formula & space group & case & method & remark & result & measured \\
\hline
CsRbIrCl4Br2 & I-4m2 & +3.6% biaxial strain in (001), no Poisson relaxation & GAM & - & near-E_F spin polarization -93.18 %; largest on-site spin moment 0.610 μ_B; strain-induced change in total energy 4.764 meV/atom; average of the two in-plane principal stresses (tension taken as positive) 0.860 GPa & - \\
NiO & Fm-3m & - & rVV10 & not the ground state & near-E_F spin polarization -3.02 %; largest on-site spin moment 1.490 μ_B & ordered moment = 2 μB (for Ni, bulk) \\
CeAuGe & P63mc & (11-20) biaxial strain, ε = -2.4% & mBEEF & - & near-E_F spin polarization 91.63 %; largest on-site spin moment 0.919 μ_B & unstrained CeAuGe (P63mc): ordered moment = 1.05 μB (for Ce, 1.5 K, neutron powder diffraction) \\
CeRu2As2 & I4/mmm & +2% biaxial strain in (001), no Poisson relaxation & GGA-PBEsol & - & near-E_F spin polarization 62.41 %; largest on-site spin moment 0.473 μ_B; strain-induced change in total energy 15.35 meV/atom; average of the two in-plane principal stresses (tension taken as positive) 6.782 GPa & - \\
NpNi2Si2 & I4/mmm & (110) biaxial strain, ε = +2.25% & GGA-PBEsol & doubtful: the cell isn't fully relaxed & near-E_F spin polarization 23.13 % & - \\
Yb2NiPdSb2 & P-4m2 & constrained to the Yb2PdPtSb2 lattice & GGA-PBEsol & - & near-E_F spin polarization -62.40 %; largest on-site spin moment 0.247 μ_B; Hill-averaged Poisson ratio 0.282; v_L (polycrystal) 3.463 km s⁻¹; v_t (polycrystal) 1.908 km s⁻¹; elastic Debye temperature θ_D 222.4 K & - \\
V2Sn3S6Se4 & P3m1 & +3% uniaxial strain along [11-20] & SCAN+rVV10 & - & near-E_F spin polarization 59.32 %; largest on-site spin moment 1.394 μ_B & - \\
NiCu & C2 & - & WC & doubtful & near-E_F spin polarization -33.63 % & - \\
NiAgPd2Au2 & P3m1 & - & GGA-PBEsol & doubtful & near-E_F spin polarization -47.84 % & - \\
Cr3Fe & Cmcm & -2.4% biaxial strain in the (001) plane, other dimensions held & r2SCAN meta-GGA & doubtful & near-E_F spin polarization 67.03 %; largest on-site spin moment 1.958 μ_B; strain-induced change in total energy 84.19 meV/atom; average of the two in-plane principal stresses (tension taken as positive) -24.61 GPa & - \\
Hf2VS6 & R-3 & 3 GPa & vdW-DF2 & - & near-E_F spin polarization 93.15 %; largest on-site spin moment 1.213 μ_B & - \\
Ti2WPt3 & P3m1 & - & r²SCAN-L & - & near-E_F spin polarization 2.76 %; largest on-site spin moment 0.488 μ_B & - \\